Simulation summary

PET-OMat-S (machine-learned potential) run on TaWCo6 [P-6m2] finished: formation energy = -0.18 eV/atom
GGA-PBEsol run on MgGeN2 [R-3m], biaxial ε∥ = -1.5%, (0001) plane finished: elastic constant C13 = 62.04 GPa, elastic constant C33 = 467.1 GPa, elastic constant C44 = 136.8 GPa, energy relative to the unstrained cell = 7.747 meV/atom, mean in-plane stress, positive in tension = -8.923 GPa, Poisson's ratio (Hill average) = 0.198
LDA run on CaCu5-type YCu5 (remark: without LO-TO splitting) finished: highest zone-center phonon = 295 cm-1
GGA-PBEsol run on cooperite (PtS), [001] axis strained uniaxially by -1.5% finished: volume = 18.3 Å³/atom [experiment: unstrained PtS (P42/mmc): volume 18.36 Å³/atom (diffraction)]